Simulation summary

formula, symmetry, theory, theoretical band gap [eV], experimental value
cubic Mn3Ni24Si5, Pm-3m, r2SCAN meta-GGA, 0.00, -
orthorhombic LuScAl2O6, Pmc21, DD-r2SCANH with spin-orbit coupling, 7.53, -
tetragonal Ge3N4, I-42m, HSE06 hybrid DFT, 3.36, -
orthorhombic FeInTe2, Fdd2, HSE06 hybrid DFT, 0.83, -
orthorhombic Sr2SnC3, Pbam, r2SCAN+rVV10, 0.00, -
orthorhombic BiVO4, Cmc21, r2SCAN meta-GGA, 2.24, -
trigonal Ga3P4, P3, r2SCAN+rVV10, 0.84, -
trigonal Cd2BeTe3, P31, r2SCAN+rVV10, 1.81, -
tetragonal K3Ag5F16, P422, an optimally tuned hybrid with spin-orbit coupling, 3.00, -
layered hexagonal AlN, -, HSE06 hybrid DFT, 4.74, "AlN (2H, P63mc): band gap = 6.2 eV (direct)"
monoclinic AuAl5Si4, Pm, r2SCAN meta-GGA, 0.00, -
B4C, Cmc21, HSE06 hybrid DFT, 4.04, B4C (R-3m): band gap = 2.09 eV (optical measurements)
2H-CrS2, P63/mmc, r2SCAN meta-GGA, 0.73, -
AuRuO2, R-3m, r2SCAN meta-GGA, 0.00, -
orthorhombic AlTiTaO6, Pnc2, HSE06 hybrid DFT, 3.99, -
triclinic KGdYCl4, P1, HSE06 hybrid DFT, 1.10, -
anti-bixbyite Be3P2, -, r2SCANh, 1.64, -
hexagonal KClO3, P-6, r2SCAN meta-GGA, 5.66, KClO3 (P21/m): band gap = 8.0 eV (reflection and photoemission yield spectra)
orthorhombic Ge3SiO8, Cmmm, r2SCAN meta-GGA, 3.21, -
RuSiO4, Pmma, r2SCAN meta-GGA, 0.78, -
orthorhombic ZrAsP, Pnma, r2SCAN+rVV10, 0.00, -
tetragonal CaB4O7, P41212, HSE06 hybrid DFT, 8.57, -
YbCrSb, P4/nmm, r2SCAN+rVV10, 0.00, -
Mo4TcO14, P3m1, r2SCAN+U, 0.00, -